DFT results

crystal & space group & system & functional & remark & result & lab value \\
\hline
Sr3Zr2NbO9 & P-3m1 & - & PBE & - & mean atomic volume 14 Å³ per atom & - \\
Co$_3$Sn$_2$S$_2$ & R$\bar{3}$m & FM spin arrangement & PBE & - & magnetic moment per atom 0.1 μB/atom & Co3Sn2S2 (shandite, R-3m): saturation moment per atom 0.12 μB (single crystal, 5 K, VSM hysteresis loop with fit) \\
platinum ditelluride & P$\bar{3}$m1 & -1.5% (10$\bar{1}$0) biaxial strain, out-of-plane dimension fixed & PBE+SOC & - & DOS within ~0.2 eV of E$_F$ 0.436 states/eV per atom; average band velocity magnitude at E$_F$ 5.245 10⁵ m/s & - \\
PbGeCS & P3m1 & - & PBE+D3 & doubtful & DOS within ~0.2 eV of E$_F$ 0.057 states/eV per atom & - \\
Co$_3$Ge$_2$Se$_2$ & R$\bar{3}$m & +2.4% [0001] uniaxial strain, lateral dimensions fixed & PET-OMat-S (machine-learned potential) & - & E$_{strain}$ 3.831 meV/atom; stress along the uniaxial loading direction (positive for tension) 3.256 GPa & - \\
Sc$_2$InN$_3$ & I4/mmm & -1.5% [001] uniaxial strain & PBE & - & E$_{strain}$ 2.220 meV/atom; stress along the uniaxial loading direction (positive for tension) -3.899 GPa & - \\
Mo$_2$SiGe$_3$ & Pm & +3% equibiaxial strain in (001) & r²SCAN & - & mean atomic volume 16 Å³ per atom & - \\
PbSnO$_2$ & - & nanosheet, uniaxially strained by +1.5% along a shortest lattice vector, transverse dimensions unchanged & MACE-MPA-0 (machine-learned potential) & - & E$_{strain}$ 0.837 meV/atom; uniaxial stress (tension positive) 0.446 N/m & - \\
W3Al & Pm-3n & - & PBE & - & ΔE$_f$ -0.1 eV atom⁻¹ & - \\
CsCl-type caesium iodide & Pm$\bar{3}$m & - & MS2 & - & average electron effective mass 0.31 m_0 & electron mass 0.96 m_e (CsCl type, polaron mass) \\
MgSnO3 & Pm-3m & - & PET-OMat-S (machine-learned potential) & - & mean atomic volume 13 Å³ per atom & - \\
MgGa2O4 & R3m & - & PBE & - & total-energy difference E − E_Fd$\bar{3}$m 13.63 meV/atom & - \\
CoVFeSi$_2$ & Pbcm & - & PBE & - & cell parameter a 7.054 Å; b 6.908 Å; c 4.857 Å & - \\
InGaSe$_2$ & P$\bar{6}$m2 & - & PBE+D3 & - & mean atomic volume 28 Å³ per atom & - \\
GdInPb & P63/mmc & - & PET-OMat-S (machine-learned potential) & without LO-TO splitting & top zone-centre optical mode 119 cm^-1 & - \\
Co$_2$PtNi$_2$ & R3m & +2.4% equibiaxial strain in (0001) & PET-OMat-S (machine-learned potential) & - & E$_{strain}$ 17.85 meV/atom; average in-plane stress (σ$_{xx}$ + σ$_{yy}$)/2 (tensile > 0) 9.309 GPa & - \\
Pt3Al7 & Im-3m & - & SevenNet-0 (machine-learned potential) & - & G$_{VRH}$ 20.02 GPa; VRH Young's modulus 56.89 GPa; elastic stiffness c11 165.0 GPa; elastic stiffness c12 97.50 GPa; elastic stiffness c44 13.92 GPa; VRH Poisson's ratio 0.421 & - \\
Sb2Sr2CdFe2O8 & I4/mmm & - & PBE+D3(BJ) & - & ΔE$_f$ -1.5 eV atom⁻¹ & - \\
ZrTi$_3$Si$_3$Ge & Pm & - & r²SCAN & doubtful: it includes the strain energy of another functional's geometry & ΔE$_f$ -0.8 eV atom⁻¹ & - \\
WMoSe$_3$Te & P3m1 & - & rev-vdW-DF2 & - & calculated band gap E$_g$ 0.3 eV & - \\
Fe3Co4Ni5 & P2/m & - & PBEsol & - & cell parameter a 4.934 Å; b 3.466 Å; c 7.771 Å; D$_{calc}$ 9.135 g/cm³; average nearest-neighbour interatomic distance 2.446 Å; lattice angle β of the conventional cell 107.6 ° & - \\
α-dimagnesium silicate & - & pressurized to 2.5 GPa & rigid-ion Morse (force field) & - & mean atomic volume 10 Å³ per atom & Mg2SiO4 (Pnma) at ambient pressure: volume 10.33 Å³/atom (298 K, diffraction) \\
TlCrS$_2$ & R$\bar{3}$m & - & PBEsol & not the ground state & ΔE$_f$ -0.5 eV atom⁻¹ & - \\
Mg$_4$SnGeSi$_2$N$_8$ & P1 & - & PBEsol & - & maximum distance from N to its first-shell neighbors 2.114 Å & - \\